VZrSe4(100) slab (P21, no. 4), t_film = 11.1 Å / PBEsol / net magnetic moment μ 0.16 μB per atom
CrAlSe3 (P21/m) / revTPSS / net magnetic moment μ 0.60 μB per atom
HfTiAu2 (C2/m) / HSE06 / net magnetic moment μ 0.41 μB per atom
NiCoFe (P4/mmm, no. 123) / PBEsol / net magnetic moment μ 1.55 μB per atom [measured: Fe0.333Co0.333Ni0.333 (alloy, Fm-3m): saturation moment per atom = 1.702 μB (5 K, SQUID magnetometry)]
Pd2Ni (Immm), (110) surface, 10.8 Å film / r2SCAN+rVV10 / net magnetic moment μ 0.55 μB per atom
ThCr2Si2-type Fe2NpGe2 / TM / net magnetic moment μ 0.59 μB per atom
CrK3H6 (Fm-3m, no. 225) / r2SCAN+rVV10 / net magnetic moment μ 0.30 μB per atom
NbCrTe5 (P21/m), (010) surface, 9.3 Å film / HISS / net magnetic moment μ 0.49 μB per atom